At the mTASK level, a neutral native Sb interstitial (Sb_i) in LiMnSb (space group #129) (periodic cell with 24 atoms) (remark: doubtful: the moment doesn't fit the electron count, so bands are partly filled on this k-mesh) shows a calculated HOMO-LUMO gap of 0.000 eV. According to PET-OMAD-S+D3(BJ) (machine-learned potential), Al6PAs5 (space group #146) has a Hill shear modulus of 35.70 GPa, a modulus of elasticity (Hill average) of 92.16 GPa, a c11 of 125.7 GPa, a c12 of 55.68 GPa, a c13 of 37.39 GPa and a c33 of 148.8 GPa. According to r²SCAN, a neutral Sn-on-Si antisite (site 1 of 3) in SnSi7Ge8 (space group P3m1) (32-atom cell, from the pure elements) has an E_form of 0.27 eV. At the PBE0-1/3 level, Cl substituting for S (site 3 of 5) in Zr2Sn3S5Se5 (space group P3m1) (1 in 15) shows a calculated HOMO-LUMO gap of 0.000 eV. According to DFT-LDA, Ga substituting for Mg in antifluorite Mg2Ge (space group Fm-3m) (1 in 32) (remark: doubtful) has a total spin magnetic moment of the cell of 0.001 μ_B and a maximum site-projected spin moment of 0.000 μ_B. At the r²SCAN level, a neutral Y vacancy (V_Y) in Y2HfO5 (space group #15) (periodic cell with 32 atoms) shows a total spin magnetic moment of the cell of 3 μ_B and a maximum site-projected spin moment of 0.805 μ_B. According to vdW-DF3-opt1, Ba2Au3Ge (space group #25) (remark: doubtful: it includes the strain energy of another functional's geometry) has a formation energy per atom of -0.69 eV atom⁻¹. According to r²SCAN, a (110)-oriented InSn2Se4 surface (space group #122) (film thickness 10.4 Å) has an electron work function of 5.08 eV. According to AM05, Bi2SnO5 (space group Cmc21) has a calculated band gap of 1.86 eV. At the HSE03 level, Rb4OBr2 (space group I4/mmm) shows a calculated band gap of 1.50 eV. According to PET-OMat-S (machine-learned potential), a Gd atom occupying an Y lattice site (Gd_Y) in YSnSe2O (space group #67) (substituted fraction x = 1/6) (remark: doubtful: it includes the strain energy of another functional's geometry) has an energy of substitution of 0.10 eV. At the HSE12 level, a (010)-oriented ordered In0.2Al0.8As0.4Sb0.6 surface (space group #8) (film thickness 8.5 Å) shows a calculated band gap of 1.73 eV. At the optB86b-vdW level, a Zn atom occupying a Mg lattice site (Zn_Mg) (next to 1 Ca and 11 Mg) in CaMg8 (space group #139) (substituted fraction x = 1/24) shows a density of states within about 0.4 eV of the Fermi energy of 0.481 states/eV per atom. At the GGA-PBEsol level, SrCu2Si2 (space group #139) shows a density of states within about 0.4 eV of the Fermi energy of 0.333 states/eV per atom. At the GGA-PBEsol level, a neutral In vacancy (V_In) (11-fold site) in MgIn8Bi6 (space group #148) (relative to the pure elements, supercell of 30 atoms) shows an E_form of 0.30 eV. At the GGA-PBEsol level, a (101)-oriented ZrCr2Al4 surface (space group #139) (film thickness 3.9 Å) shows a density of states within about 0.2 eV of the Fermi energy of 0.625 states/eV per atom. At the r²SCAN level, a F atom occupying an O lattice site (F_O) (2-fold site) in RbIO3 (rubidium iodate) (space group #31) (substituted fraction x = 1/24) (remark: doubtful) shows a calculated largest eigenvalue gap in the neighborhood of the Fermi level of 1.234 eV. Experiment gives undoped RbIO3 (R3m) a band gap of 4.0 eV (powder). According to r2SCAN+rVV10, CsCl-type OsAl has a density of states within about 0.2 eV of the Fermi energy of 0.615 states/eV per atom and a mean Fermi velocity ⟨vF⟩ of 7.289 10⁵ m/s. According to HISS, a Pb atom occupying a Bi lattice site (Pb_Bi) (site 2 of 3) in La2RhBi4 (space group #115) (substituted fraction x = 1/16) has a density of states within about 0.4 eV of the Fermi energy of 0.488 states/eV per atom. According to GGA-PBEsol, a S atom occupying a P lattice site (S_P) in ordered ZnSiP0.5As1.5 (space group #5) (substituted fraction x = 1/4) has an energy of substitution of 0.58 eV. According to HISS, a neutral F vacancy (Vac_F) (site 1 of 9) in monoclinic lithium hexafluorovanadate(III) (periodic cell with 60 atoms) has a calculated HOMO-LUMO gap of 0.968 eV, a total spin magnetic moment of the cell of 13 μ_B and a maximum site-projected spin moment of 2.317 μ_B. According to GGA-PBEsol, the (010) surface of WSi3C4 (space group Cm) (7.7 Å film) has a calculated band gap of 0.00 eV. At the r²SCAN level, a neutral Zn vacancy (site 2 of 4) in Mg4LaZn8 (space group C2/m) (26-atom cell) shows a density of states within about 0.4 eV of the Fermi energy of 0.322 states/eV per atom. According to HSE, a Ge atom occupying a W lattice site (Ge_W) in BaWO4 (barium tungstate) (space group #15) (substituted fraction x = 1/4) has an a of 5.650 Å, a c-axis length of 12.78 Å, an average distance from the impurity site to the 4 nearest atoms of 1.767 Å and a volume change per atom of 0.199 %.